HSE06@PBE gives B3As2Sb (P3m1) (uniaxial strain ε = -2.4% along [0001]) a calculated band gap of 1.35 eV. HSE06+D3(BJ) predicts that Cd6S5Se (P-4m2) has a calculated band gap of 2.00 eV. HSE03 predicts that GaAl3As4 (Amm2) has a calculated band gap of 1.77 eV. Measurements on Ga0.25Al0.75As (alloy, F-43m) find a band gap of 2.0 eV (300 K, indirect, Schottky barrier photoresponse). PW91 predicts that In3AlSb4 (P3m1) has a calculated band gap of 0.00 eV. LDA+SOC predicts that AlRu (Pm-3m) (constrained to the AlNi lattice) has a calculated band gap of 0.00 eV. In experiments on unstrained AlRu (Pm-3m), the band gap is 0 eV (metallic, no gap). DFT-HSE06 gives ScGe2SbSe5 (P3m1) (uniaxial strain ε = +1.5% along [1-100]) a calculated band gap of 0.96 eV. rev-vdW-DF2 gives Ta4WVC6 (P3m1) a calculated band gap of 0.00 eV. DFT (LDA) predicts that defect chalcopyrite CdGa2Te4 (I-4) has a calculated band gap of 1.07 eV. DFT-HSE06 gives Li2RhAlO4 (P-3m1) a calculated band gap of 3.25 eV. PBE0@PBE predicts that LiAsF6 (R-3) has a calculated band gap of 8.98 eV. DFT (LDA) predicts that anatase TiO2 (I41/amd) has a calculated band gap of 2.04 eV. Experiment gives TiO2 (I41/amd) a band gap of 3.2 eV (anatase, bulk value). PBE0@PBE gives Mg3Zn5SSe7 (Pm) (ε_biax = +3% in the (010) plane) a calculated band gap of 2.92 eV. HSEsol gives Ba2TiSnO6 (P4/mmm) (ε_biax = -3% in the (110) plane) a calculated band gap of 3.30 eV. PBE0 gives KScBr4 (Cmmm) (shear strain of +4.5% between the [001] and [100] directions) a calculated band gap of 4.52 eV. DFT-PBEsol gives CdPbBi2 (P-4m2) a calculated band gap of 0.00 eV. HSE06@PBE predicts that Sn3GeO8 (Pmmm) has a calculated band gap of 2.15 eV.